HfGeSi2O8 (space group Imm2) / vdW-DF-cx / hole mass (harmonic mean over directions): 1.522 m_e
BiScO2Te (space group I4mm), (110)-plane biaxial strain: -1% / PET-OMAD-S (machine-learned potential) / volume: 17.5 Å³/atom
CdZnIn4O8 (space group F-43m) / MACE-MPA-0 (machine-learned potential) / energy of formation: -1.63 eV/atom
SbTaCl8 (space group P2) / PBE+D3(BJ) / energy of formation: -1.24 eV/atom
ordered W0.5Mo0.5N (space group P3m1), +2.4% [11-20] uniaxial strain / DFT-PBEsol / density of states within about 0.2 eV of the Fermi level: 0.347 states/eV per atom / energy relative to the unstrained cell: 9.170 meV/atom / uniaxial stress, positive in tension: 12.17 GPa
ordered Hf0.5Ti0.5O2 (space group P-3m1) / HSE03 / computed band gap: 4.79 eV; vs measured: Hf0.5Ti0.5O2 (orthorhombic, Pbcn): optical gap 3.42 eV (nanostructure, nanocrystalline sputtered film, allowed indirect transition, optical transmission)
CrSBr (space group Pmmn), +1.6% [001] uniaxial strain, lateral dimensions fixed / LDA (VWN) / net moment: 1.00 μB/atom; vs measured: unstrained CrSBr (orthorhombic layered van der Waals, Pmmn): saturation moment per atom 0.9167 μB (single crystal, in a saturating field, magnetization)
In6PAs3Sb2 (space group P3m1) / MACE-MPA-0 (machine-learned potential) / volume: 24.8 Å³/atom
ordered Mg0.25Zn0.75O (space group I-42m), (100)-plane biaxial strain: -3% / PET-OMat-S+D3(BJ) (machine-learned potential) / lowest optical phonon at the zone centre (negative if imaginary): 134.0 cm⁻¹
chalcopyrite GaAgSe2 (space group I-42d), (001)-plane biaxial strain: -1.2% / DFT-PBEsol / strain normal to the (001) plane: 1.743 %
LiICl2 (space group R-3m) / PBE+SOC / computed band gap: 1.35 eV
Rh3Ru7 (space group P3m1) / DFT-PBEsol / energy of formation: 0.00 eV/atom
TaZrHf2O8 (space group Pmm2), under biaxial strain of +1% in the (001) plane, other dimensions fixed / DFT-PBE (remark: doubtful) / density of states within about 0.4 eV of the Fermi level: 0.291 states/eV per atom
CuHfTiAs3 (space group Pmm2) / DFT-PBEsol / density: 8.581 g/cm³ / mean distance to the nearest neighbour: 2.609 Å / lattice constant a: 3.539 Å / lattice constant b: 3.608 Å / lattice constant c: 7.800 Å / mean distance from the As site to its first shell of neighbours: 2.651 Å
BiBa2ScO6 (space group P4/mmm), (001)-plane biaxial strain: +3% / DFT-PBEsol / computed band gap: 0.00 eV
HfTi4N5 (space group R-3m) / r²SCAN+D3(BJ) / density of states within about 0.2 eV of the Fermi level: 0.406 states/eV per atom
Al2In2S5O (space group C2), -2% [100] uniaxial strain / HSE06@PBE / computed smallest direct gap: 1.710 eV
SiO2 (space group P212121), (100)-plane biaxial strain: +0.75% / DFT-PBE / computed band gap: 5.50 eV; vs measured: SiO2 (P3221): optical gap 8.5 eV (the onset of absorption, not the exciton's peak, at 80 K, by optical absorption, on a single crystal)
In3PdNi2 (space group Cmmm), (001)-plane biaxial strain: +3% / DFT (r2SCAN) / lattice constant a: 5.575 Å / lattice constant b: 9.495 Å / lattice constant c: 4.293 Å / density: 8.305 g/cm³ / mean distance to the nearest neighbour: 2.677 Å / shortest distance from Pd to its first shell of neighbours: 2.753 Å
rock-salt GaAs (space group Fm-3m) / GFN1-xTB (tight binding) / bulk modulus: 68 GPa; vs measured: GaAs (cubic, F-43m): bulk modulus 75 GPa
M'-type TaYO4, (001)-plane biaxial strain: -0.8% / PET-MAD-S 1.6+D3(BJ) (machine-learned potential) / energy relative to the unstrained cell: 1.409 meV/atom / mean in-plane stress, positive in tension: -2.366 GPa
Be2Ir4GaAl (space group R-3m), +0.8% biaxial strain in the (0001) plane / LAK / density of states within about 0.2 eV of the Fermi level: 0.221 states/eV per atom
ordered HfSn0.25Ge0.25Si0.5O4 (space group P-4m2) / HSE06@PBE / computed smallest direct gap: 5.611 eV
Pb3ZnO4 (space group P4mm), +1% [100] uniaxial strain, lateral dimensions fixed / HSE06@PBE / computed band gap: 2.40 eV
Si8C5Ge3 (space group Pm), P = 10 GPa / TPSS / computed band gap: 0.00 eV
Mo3W2HfN6 (space group P-3m1), (11-20)-plane biaxial strain: +2.25% / PET-OMAD-S (machine-learned potential) / energy relative to the unstrained cell: 20.81 meV/atom / mean in-plane stress, positive in tension: 14.20 GPa
WO3 (space group P4/nmm), -2% biaxial strain in the (001) plane / DFT-PBEsol / mean in-plane stress, positive in tension: -9.070 GPa
AgYGe (space group P-62m) / DFT (r2SCAN) / volume: 20.7 Å³/atom
Pt3TiSi4 (space group Pm), (001)-plane biaxial strain: +3% / DFT-PBE / volume: 16.0 Å³/atom
D03-ordered AlFe3 / DFT-PBEsol / lowest optical phonon at the zone centre (negative if imaginary): 214.3 cm⁻¹
rutile (TiO2), (110)-plane biaxial strain: +1.2% / rigid-ion Morse (force field) / volume: 10.7 Å³/atom; vs measured: unstrained TiO2 (P42/mnm): volume 10.39 Å³/atom (diffraction)
MgZnSe2 (space group P63mc) / GLLB-SC / mean electron mass: 0.17 m_e